Computed values

Q: What does PBEsol give for a neutral As antisite on the Ga site (As_{Ga}) in ordered GaAs0.75P0.25 [P-43m] (supercell size: 32 atoms, reference: pure elements)?
A: The formation energy is 2.15 eV.

Task: estimate the r2SCAN result for Mn incorporated on the Pb sublattice (Mn_{Pb}) (6-fold site) in shandite-type Pb2Rh3Se2 (1/8 substitution).
Answer: substitutional energy 0.02 eV

Task: estimate the optB88-vdW result for the CMoW(11-20) surface [R3m] (7.5 Å slab) (remark: doubtful: it includes the strain energy of another functional's geometry).
Answer: surface energy σ 3.47 J/m²

Task: estimate the PBE result for N incorporated on the O sublattice (N_{O}) (site 3 of 3) in O5Ta2 [Pmmn] (dopant: N, 10%).
Answer: unit-cell edge length a 3.862 Å, unit-cell edge length b 13.28 Å, unit-cell edge length c 3.906 Å, mean dopant-site bond length (CN = 2) 1.949 Å and relative change in volume per atom 0.965 %

Q: What does PBEsol give for the (010) surface of Cu2SnS3 [Cc] (17.1 Å film)?
A: The CBM depth below vacuum is 4.90 eV.

Q: What does PBE give for FeGaF5 [C2/m]?
A: The cell volume per atom is 13.3 Å³ per atom.

Task: estimate the PBE0@PBE result for a sheet of alpha-PbO [P4/nmm] (2 layers).
Answer: theoretical minimum direct band gap 3.906 eV
Experiment gives bulk PbO (P4/nmm) a smallest direct gap of 2.84 eV (300 K, optical absorption).

Task: estimate the PBE result for a neutral N vacancy defect (v_{N}) in sinoite (N2OSi2) (supercell size: 30 atoms, reference: pure elements) (remark: doubtful: it includes the strain energy of another functional's geometry).
Answer: formation energy 5.32 eV

Task: estimate the PBE result for the ordered Mg0.75Zn0.25O(110) surface [P4/mmm] (10.6 Å slab).
Answer: CBM depth below vacuum 2.41 eV

Q: What does HSE03 give for Sb incorporated on the Te sublattice (Sb_{Te}) in a sheet of SeTe2Y2 (1/14 substitution) (remark: doubtful)?
A: The cell spin magnetic moment is 1 Bohr magnetons and the largest single-site spin moment (m_max) is 0.259 Bohr magnetons.

Task: estimate the PBE+D3(BJ) result for a two-dimensional structure of CuO2Sn [P4mm] (2-layer).
Answer: ⟨dNN⟩ 2.024 Å, thickness between the outermost atoms 5.922 Å and mean layer spacing 4.367 Å

Task: estimate the revPBE result for the fluorite-type CoSi2(111) surface [Fm-3m] (18.4 Å slab).
Answer: E_vac − EF 4.95 eV
Experiment gives CoSi2 (Fm-3m) a work function of 4.4 eV.

Task: estimate the LDA result for the (11-20) surface of Al5PAs3Sb [R3m] (4.0 Å film).
Answer: ionization potential 5.65 eV

Task: estimate the PBE result for ordered In0.75Ga0.25Te [I422] (remark: doubtful: the cell and its end members may not have kept one structure).
Answer: mixing energy relative to InTe and GaTe in the I4/mcm structure 25.89 meV per atom

Task: estimate the revPBE+D3(BJ) result for the wurtzite CGe(10-10) surface (16.9-Å-thick slab passivated with hydrogen).
Answer: CBM depth below vacuum 1.55 eV

Task: estimate the PBE result for the (001) surface of Hg2P3Cl [C2/c] (7.5 Å film) (remark: doubtful: the gap is so narrow that the bands may be crossed or inverted).
Answer: theoretical bandgap energy 0.05 eV

Q: What does r2SCAN+rVV10 give for the Al6CuNi2Pt(11-20) surface [P3m1] (6.1 Å slab) (remark: doubtful: it includes the strain energy of another functional's geometry)?
A: The surface energy σ is 1.80 J/m².

Task: estimate the HSE06@PBE result for the AlN(10-10) surface (5.4 Å slab).
Answer: ionization potential 6.57 eV
As measured, AlN (P63mc) has an ionisation energy of 9.5 eV (air-exposed epitaxial film, unchanged after sputter and anneal, synchrotron ARUPS).

Q: What does RPBE give for a slab cut parallel to the (100) plane of Co5Fe2 (slab thickness ca. 8 Å, Miller indices {310} in the underlying cubic lattice, Ru substitution at the outermost Fe positions)?
A: The magnetic moment per atom is 1.84 μ_B/atom.

Q: What does PET-OMat-S (machine-learned potential) give for ordered In0.5Ga1.5O3 [R3]?
A: The mixing energy relative to In2O3 and Ga2O3 in the R-3c structure is 21.51 meV per atom.

Task: estimate the r2SCAN result for the CdNiSe2(11-20) surface [R3m] (8.2 Å slab) (remark: doubtful).
Answer: E_vac − EF 5.29 eV

Task: estimate the PBE+D3(BJ) result for a two-dimensional structure of black As (1L).
Answer: ⟨dNN⟩ 2.471 Å, thickness between the outermost atoms 2.413 Å, unit-cell edge length a 3.730 Å and unit-cell edge length b 4.440 Å

Task: estimate the r2SCAN+D3(BJ) result for a neutral S-on-Ga antisite (site 3 of 4) in Ga4TeSe2S [P3m1] (32-atom cell).
Answer: theoretical largest spacing between adjacent energy levels near the Fermi level 0.645 eV and theoretical gap between the highest occupied and lowest unoccupied levels 0.000 eV

Task: estimate the PBEsol result for the Ge4SiSn(010) surface [Imm2] (6.2-Å-thick slab passivated with hydrogen).
Answer: CBM depth below vacuum 3.52 eV

Task: estimate the SevenNet-0 (machine-learned potential) result for the ordered Mg0.8Cd0.2O(010) surface [Immm] (8.8 Å slab).
Answer: surface energy σ 0.66 J/m²

Q: What does r2SCAN give for Al3Ga2InSb6 [C2] (remark: doubtful: it includes the strain energy of another functional's geometry)?
A: The mixing energy relative to GaAlSb2 and InAlSb2 in the P-4m2 structure is 0.942 meV per atom.

Q: What does MS2 give for Si2GeN4 [Fd-3m] (remark: doubtful: it includes the strain energy of another functional's geometry)?
A: The formation energy is -0.70 eV atom⁻¹.

Task: estimate the PBEsol result for the Al2AsGaP2(010) surface [Imm2] (5.9 Å slab).
Answer: ionization potential 5.25 eV

Task: estimate the LAK result for substitutional Pb (Pb_{Mo}) in Mo (1/32 substitution).
Answer: density of electronic states g(E) within roughly 0.4 eV on either side of the Fermi level 0.536 states/eV per atom

Task: estimate the BLYP result for a neutral Ta antisite on the Pb site (Ta_{Pb}) in O6Pb2ScTa [Amm2] (supercell size: 30 atoms, reference: pure elements) (remark: doubtful: it includes the strain energy of another functional's geometry).
Answer: formation energy 0.84 eV

Task: estimate the r2SCAN result for the (001) surface of rock-salt ScN [Fm-3m] (6.8 Å film) (remark: doubtful: it includes the strain energy of another functional's geometry).
Answer: surface energy σ 1.38 J/m²

Task: estimate the PBEsol result for the B2 AlRu(110) surface (12.7 Å slab).
Answer: surface energy σ 2.58 J/m²